How well do first-principles methods describe MnH3C7O3 (P-1)?

Volume. Calculations give 11.61 Å³/atom with PET-OMAD-S+D3(BJ) (machine-learned potential), 11.64 Å³/atom with r2SCAN+D3(BJ), 12.14 Å³/atom with HSE06+D3, 11.41 Å³/atom with r2SCAN+rVV10 and 11.58 Å³/atom with rVV10. Experiment gives 12.14 Å³/atom (150 K, diffraction).